{"formula": "fluorite-type O2Si", "xc": "DFT-PBEsol", "volume [Å³ per atom]": 8, "experiment": "O2Si (P3221): volume 12.55 Å³/atom (diffraction)"}
{"formula": "SSe3Te3Y4", "sg": "C2, #5", "xc": "DD-RSH-CAM", "calculated band gap [eV]": 2.3}
{"formula": "K2LiP", "sg": "R3m", "xc": "PBEsol on HSE06 bands+SOC", "electron mobility at 300 K (mean over directions) [cm²/(V s)]": 168.9, "electron mobility at 300 K (in the basal plane) [cm²/(V s)]": 167.6, "electron mobility at 300 K (along c) [cm²/(V s)]": 171.5}
{"formula": "AsGa2InP2", "sg": "I-4m2, #119", "xc": "DFT-PBEsol", "remark": "without LO-TO splitting", "highest zone-center phonon frequency [cm⁻¹]": 347}